DFT results

Within PBE+D3(BJ), WS2 (space group P63/mmc) (+1.5% biaxial strain in the (0001) plane) is found to have a volume of 18 A^3/atom. In experiments on unstrained WS2 (P63/mmc), the volume is 17.68 Å³/atom (diffraction).
Ta₅V₃N₈ (tantalum vanadium nitride) (space group Fmm2) was studied in MACE-MPA-0 (machine-learned potential), where its modulus of rigidity (Hill average) equals 131.3 GPa, its VRH Young's modulus equals 346.2 GPa, its ν_H equals 0.319, its longitudinal wave velocity of the polycrystalline aggregate equals 6.433 km/s, its transverse sound velocity v_t of the polycrystalline aggregate equals 3.320 km/s and its Debye temperature (elastic) equals 510.4 K.
Within r²SCAN, BeLa₂SSb₂ (space group P6̄m2) is found to have a calculated E_g^dir of 0.777 eV.
Within r2SCAN+rVV10, VO2 (space group Fm-3m) is found to have a net magnetization of 0.3 μB per atom.
Within PET-OMAD-S (machine-learned potential), ZrHf₂TiS₈ (zirconium hafnium titanium sulfide) (space group C222) (+3% uniaxial deformation along [001]) is found to have a volume of 22 A^3/atom.
AgIr3Ni2 (space group P3m1) (on the lattice of RuIr3Ni2) was studied in RPBE, where its electronic DOS in a window of about ±0.2 eV centered on the Fermi energy equals 1.244 states/eV per atom, its spin polarisation near the Fermi level equals -7.87 % and its largest on-site spin moment equals 0.737 μ_B.
2H-SSeW (biaxially strained by -2% in the (0001) plane) was studied in PBE+D3(BJ), where its harmonic average of the effective mass of holes over crystal directions equals 0.817 m₀, its E_strained − E_unstrained equals 12.90 meV per atom and its average of the two in-plane principal stresses (tension taken as positive) equals -5.769 GPa.
Within WC, rock salt GaN is found to have a calculated band gap of 0.4 eV. Experimentally, GaN (2H, P63mc) has a band gap of 3.4 eV.
CdHgSeTe (space group Pmm2) was studied in LDA, where its volume equals 31 A^3/atom.
SrCaRu2O6 (space group Amm2) was studied in PBE, where its volume equals 12 A^3/atom.
Within PBE, Co6PdNi (space group Pm) is found to have a net magnetization of 1.4 μB per atom.
CSiZr (space group Fdd2) (under an applied pressure of 1.5 GPa) was studied in PBE, where its electronic DOS in a window of about ±0.2 eV centered on the Fermi energy equals 0.293 states/eV per atom.
Ag₃Cu₅O₄ (silver copper oxide) (space group Cm) was studied in PBEsol, where its volume equals 14 A^3/atom.
stannite Cu₂HgSe₄Sn (+0.75% [001]/[110] shear strain) was studied in MACE-MPA-0+D3(BJ) (machine-learned potential), where its E_strained − E_unstrained equals 0.100 meV per atom and its shear component of the stress tensor equals 0.176 GPa.
Within SevenNet-l3i5 (machine-learned potential), Hf₂PtNiSi₂ (hafnium platinum nickel silicide) (space group P2₁/m) is found to have a lowest zone-center optical phonon frequency (negative if imaginary) of 63.65 cm⁻¹.
CaGeO₆Ti₂ (space group Fm3̄m) (under an applied pressure of 3 GPa) was studied in GLLB-SC, where its calculated band gap equals 4.2 eV.